Simulation summary

rev-vdW-DF2 run on monoclinic Mo₄STe₇ (Cm), (001) in-plane biaxial strain of +2%, no out-of-plane cell relaxation (remark: doubtful) finished: strain energy E_s = 5.353 meV per atom
PBE run on rhombohedral BiCo₂Zr₂Sb (R3m) finished: lowest optical-branch frequency at the BZ center (negative for an imaginary mode) = 111.8 cm^-1
PBE run on orthorhombic ZrSr₂O₄ (Pbam) finished: largest Sr–ligand distance in the first coordination shell = 2.991 Å
PBE run on CuO (P42/mmc), +2% uniaxial strain along [110], other dimensions held (remark: without LO-TO splitting) finished: ω_max(Γ) = 508 cm^-1 [lab value: unstrained CuO (monoclinic (tenorite), C2/c): highest zone-centre phonon = 625 cm⁻¹ (powder, 300 K, Raman spectroscopy)]